DFT results

DFT (r2SCAN) predicts that a 2D form of Y6I5Cl has an E_form of -1.24 eV per atom.
DFT (PBEsol) predicts that ordered W0.5Mo0.5O3 [P21, No. 4] has a lattice constant a of 3.889 Å, a lattice constant b of 7.524 Å, a c-axis length of 7.638 Å, a crystallographic density D_x of 5.584 g/cc, an average nearest-neighbor distance of 1.786 Å and a lattice angle β of the conventional cell of 90.05 deg.
DFT (PBE) predicts that ordered Ba0.5Ca0.5SnO3 [Fm-3m, No. 225] (remark: doubtful: the cell and its end members may not have kept one structure) has an energy relative to the composition-weighted average of BaSnO3 and CaSnO3 in their Pm-3m forms of 9.127 meV/atom.
In experiments on bulk ZnSnO3 (R-3), the optical gap is 3.7 eV (at an unstated temperature, by optical absorption). HSE06@PBE gives a (10-11) slab of ilmenite ZnSnO3 (slab thickness = 8.8 Å) a calculated minimum direct energy gap of 2.694 eV.